Computed values

Experiment gives BaTeO3 (P21/m) an optical gap of 3.8 eV (from a Tauc plot for direct transitions, at an unstated temperature, by diffuse reflectance, on a powder).
Q: What does r2SCANh give for barium tellurite (BaTeO$_{3}$) (P2$_{1}$/m, No. 11)?
A: The computed band gap E$_{g}$ is 3.6 eV.

Experimentally, TiO2 (phase not stated) has a band gap of 3.0 eV (298 K).
Task: estimate the B3LYP result for titanium dioxide (TiO$_{2}$) (P6$_{2}$22, No. 180).
Answer: computed band gap E$_{g}$ 5.1 eV

Task: estimate the HSE06@PBE result for ZrAl$_{6}$SrO$_{12}$ (C2, No. 5) (under biaxial strain of -3% in the (100) plane, other dimensions fixed).
Answer: computed band gap E$_{g}$ 5.7 eV

Experimentally, SrTiO3 (Pm-3m) has a band gap of 3.1 eV (powder, diffuse reflectance).
Q: What does GW (G0W0@PBE) give for strontium titanate (SrTiO$_{3}$) (Amm2, No. 38)?
A: The computed band gap E$_{g}$ is 3.4 eV.